compound & space group & system & experimental value & theory & volume [Å³/atom] \\
\hline
Co4Pt & Immm & - & - & r2SCAN+rVV10 & 11.7 \\
Ti$_{3}$Rh$_{2}$Pd & P4/mmm & - & - & r2SCAN & 15.1 \\
W$_{3}$Fe$_{5}$ & P4/mmm & at 3 GPa & - & EAM (force field) & 12.8 \\
scheelite-type ScVO$_{4}$ & I4$_{1}$/a & +1.5% biaxial strain in the (001) plane & unstrained ScVO4 (I41/amd): volume 11.79 Å³/atom (296 K, diffraction) & PBEsol & 10.4 \\
ZnHg2S3 & Cc & - & - & HSE06 & 23.7 \\
Mg$_{4}$ZnTe$_{5}$ & R3m & - & - & vdW-DF2 & 35.1 \\
SnPbS$_{2}$ & Pm & - & - & LDA & 23.5 \\
LaCuAl$_{3}$ & I4mm & - & - & PET-OMat-S (machine-learned potential) & 19.8 \\